DFT results

When Si3N4 (P63/m) at ambient pressure is measured, the volume is 10.42 Å³/atom (diffraction).
Q: What does DFT (PBEsol) give for willemite-II Si3N4 in I-43d (at 2 GPa)?
A: The volume is 9.5 Å³/atom.

Experimentally, InP (F-43m) has a volume of 25.41 Å³/atom (diffraction).
Task: estimate the DFT (PBE) result for wurtzite InP in P63mc.
Answer: volume 26.7 Å³/atom